Calculated properties

Compound	Space group	Case	Functional	Remark	net spin moment [μB/atom]	experimental value
Fe2Pt3Ni2	C2/m	-	optPBE-vdW	-	1.12	-
CoPd₃	Pmmn	magnetic configuration: parallel	DFT-PBEsol	-	0.74	CoPd3 (alloy, Fm-3m): saturation moment per atom 0.85 μB (magnetic induction)
NiAlCl₆	C2/m	-	DFT-HSE06	-	0.12	-
Zr₄Co₅Ag₃Sn₄	P4̄3m	-	MS2	doubtful	0.38	-
Cu2CoSiSe4	Pmn21	-	DFT-HSE06	not the ground state	0.37	-
SrCaFeGeO6	I-4m2	-	DFT-PBEsol	-	0.35	-
Ti₃MoRu₃Co	P4mm	biaxial ε∥ = +3%, (100) plane	HSEsol	-	0.30	-
NpCo₂	Fd3̄m	+2.25% (001) biaxial strain, out-of-plane dimension fixed	DFT (LDA)	-	0.65	-
Sc₂MnCo₃	Cmmm	-	DFT-r2SCAN	-	0.80	-
Na5TlFeO4	Cc	-	PBE+U	-	0.00	-
MoCo	Pm-3m	on the lattice of TiCo	TPSS	-	1.09	-
Mo₃Co₃Ni₂	Pmm2	-	DFT-PBEsol	-	0.46	-
L10 FeNi	P4/mmm	under uniaxial strain of +2.4% in the [001] direction, other dimensions fixed	PBEsol+SOC	-	1.60	unstrained FeNi (alloy, Fm-3m): saturation moment per atom 1.64 μB (magnetic induction)
MgMn₂Cl₆	C2/m	-	DFT-HSE06	not the ground state	1.11	-
CoPd₂Ni₅	Cmmm	-	DFT-PBEsol	-	0.70	-
MnCd₂	P4/mmm	-	PBEsol+SOC	not the ground state	1.14	-